Calculated properties

Task: estimate the PBEsol result for 2H-SiC (P63mc) (+1.5% biaxial strain in the (10-10) plane).
Answer: theoretical direct band gap 3.790 eV
Experimentally, unstrained SiC (3C, F-43m) has a smallest direct gap of 6.0 eV (298 K).

Q: What does PBEsol give for an atomically thin sheet of tungsten telluride (WTe$_2$)?
A: The theoretical direct band gap is 1.225 eV.

Q: What does PBE give for H$_2$Sb$_2$TiO$_6$ (P$\bar{3}$m1, trigonal) (using the H$_2$Sb$_2$ZrO$_6$ cell parameters)?
A: The theoretical direct band gap is 2.048 eV.

Q: What does HSE06@PBE give for CsCl-type cesium auride?
A: The theoretical direct band gap is 1.978 eV.

Q: What does HSE06@PBE give for ferroelectric LN (uniaxial strain ∥ [0001]: +1.2%)?
A: The theoretical direct band gap is 5.494 eV.
In experiments on unstrained LiNbO3 (R3c), the smallest direct gap is 4.12 eV (optical absorption).

Q: What does PBE0@PBE give for NaO (P-62m) (-2.4% biaxial strain in the (11-20) plane)?
A: The theoretical direct band gap is 5.160 eV.

Q: What does GW (G0W0@PBE) give for SiSn (P-6m2)?
A: The theoretical direct band gap is 0.668 eV.

Task: estimate the PBEsol result for an atomically thin sheet of BiPN$_2$F$_2$.
Answer: theoretical direct band gap 2.623 eV

Q: What does HSE06@PBE give for GeSi$_3$ (R3m, rhombohedral) (at 0.5 GPa)?
A: The theoretical direct band gap is 1.682 eV.

Task: estimate the GFN1-xTB (tight binding) result for SnSi$_6$C$_7$ (R3m, rhombohedral).
Answer: theoretical direct band gap 2.554 eV

Q: What does r2SCAN+D3(BJ) give for AuSbF$_4$ (Cmmm, orthorhombic)?
A: The theoretical direct band gap is 0.892 eV.

Q: What does HSE06 give for Ca$_2$ScVO$_6$ (I4/m, tetragonal) (-1% equibiaxial strain in (001))?
A: The theoretical direct band gap is 3.008 eV.